DFT results

defect chalcopyrite Al2HgSe4 (I-4, #82), +3% (110) biaxial strain; HSE06@PBE; calculated band gap Eg 2.17 eV
magnesium yttrium antimonide (Mg3Y2Sb4) (P-43m, #215); HSE06@PBE; calculated band gap Eg 1.64 eV
Ba2OI2 (Cmmm); PW91; calculated band gap Eg 2.70 eV
ordered Sc0.8In0.2N (C2/m, #12), -1% (001) biaxial strain; DFT (r2SCAN); calculated band gap Eg 1.07 eV
Hf2VS2Se4 (C2/m, #12); DFT (r2SCAN) (remark: doubtful); calculated band gap Eg 0.00 eV
ilmenite-type lithium tantalate; DFT (LDA); calculated band gap Eg 4.30 eV [experiment: LiTaO3 (R3c): band gap = 4.53 eV (powder, diffuse reflectance)]
ordered Hf0.75Zr0.25Se2 (P2/m, #10); DFT (LDA); calculated band gap Eg 0.36 eV
lutetium nickel silicide (LuNi2Si2) (I4/mmm, #139), -2% (001) biaxial strain; DFT (LDA); calculated band gap Eg 0.00 eV
zinc blende aluminum phosphide (F-43m, #216); SCAN; calculated band gap Eg 1.92 eV [experiment: band gap = 2.45 eV (300 K)]
wurtzite magnesium telluride, external pressure of 4 GPa; GW (G0W0@PBE); calculated band gap Eg 4.15 eV [experiment: MgTe (β, wurtzite, P63mc) at ambient pressure: band gap = 3.49 eV (direct)]
hafnium molybdenum nitride (HfMoN2) (P-6m2, #187), +1.5% (11-20) biaxial strain; WC; calculated band gap Eg 0.00 eV
SnSb2Te4, 2D sheet, +1.2% in-plane biaxial strain; hybrid DFT (HSE06); calculated band gap Eg 0.80 eV
wurtzite InP (P63mc); DFT (r2SCAN); calculated band gap Eg 1.11 eV [experiment: InP (P63mc): band gap = 1.42 eV (nanostructure, 300 K, photoluminescence)]
ruthenium cobalt nickel silicide (RuCoNi2Si8) (P2/m, #10); DFT-PBE; calculated band gap Eg 0.00 eV
ordered In0.25Ga0.75S (P3m1, #156); HSE06@PBE; calculated band gap Eg 2.06 eV
AuAgRbCsCl6 (F-43m, #216); DFT (r2SCAN); calculated band gap Eg 0.00 eV
lead tin selenide (Pb6SnSe7) (R-3, #148); rSCAN; calculated band gap Eg 0.30 eV
ordered Ta0.5Nb0.5Mo (P2/m, #10); DFT (LDA); calculated band gap Eg 0.00 eV
ordered Cd0.5Hg0.5S0.5Te0.5 (P4/mmm, #123); r2SCAN+SOC; calculated band gap Eg 0.00 eV
YPbPS (P4/mmm), -1.2% biaxial strain in the (001) plane; AM05; calculated band gap Eg 0.00 eV
ordered Mg0.2Zn0.8O (R-3m, #166); hybrid DFT (HSE06); calculated band gap Eg 3.17 eV [experiment: Mg0.2Zn0.8O (wurtzite, P63mc): band gap = 3.58 eV (film, 300 K, UV-Vis transmittance and reflectance)]
antiperovskite GaMn3C, lattice parameters set to Mn3GaN values; DFT (r2SCAN); calculated band gap Eg 0.00 eV
cubic SrHfO3 (Pm-3m), at 6 GPa; PBE0@PBE; calculated band gap Eg 6.29 eV [experiment: SrHfO3 (cubic perovskite, Pm-3m) at ambient pressure: band gap = 6.1 eV]
HfS2 (P-3m1), on the lattice of HfSe2; PBE+D3(BJ); calculated band gap Eg 1.30 eV [experiment: unstrained HfS2 (1T layered, P-3m1): band gap = 2.0 eV]
ordered HgS0.5Te0.5 (P-4m2, #115); DFT-PBEsol; calculated band gap Eg 0.00 eV
LiAg2 intermetallic (P-62m, #189), uniaxial strain ∥ [1-100]: -2.4%; RPBE; calculated band gap Eg 0.00 eV
Ba3ZrTi2O9 (Pmm2), at 16 GPa; RPBE; calculated band gap Eg 2.13 eV
ordered In0.75Ga0.25Se0.5S0.5 (P3m1, #156); HSE06@PBE; calculated band gap Eg 1.01 eV
Ni6BSi2 (P-62m), +1% biaxial strain in the (0001) plane; DFT-PBE; calculated band gap Eg 0.00 eV
silver thioarsenite (Ag3AsS3) (R3c, #161), uniaxial strain ∥ [0001]: -3%; DFT-PBEsol; calculated band gap Eg 0.86 eV [experiment: unstrained Ag3AsS3 (proustite, R3c): band gap = 1.85 eV (powder, diffuse reflectance spectroscopy)]
CoNi3 intermetallic (R-3m, #166), +3% (0001) biaxial strain; DFT (r2SCAN); calculated band gap Eg 0.00 eV
ordered Mg0.5Zn0.5O (R3m, #160); hybrid DFT (HSE06); calculated band gap Eg 3.27 eV [experiment: Mg0.5Zn0.5O (alloy): band gap = 4.5 eV (film)]